Calculated properties

| Formula | Space group | Case | Functional | Remark | Result | observed |
|---|---|---|---|---|---|---|
| LiCl (101) surface | P4$_{2}$/mnm, #136 | 10.1 Å thin film | DFT (PBEsol) | - | calculated lowest direct bandgap 5.638 eV | bulk LiCl (Fm-3m): band gap 9.4 eV |
| TaRh2 | Cmmm | (010) surface, 17.9 Å film | hybrid DFT (HSE06) | doubtful: it includes the strain energy of another functional's geometry | surface energy per unit area 2.84 J/m² | - |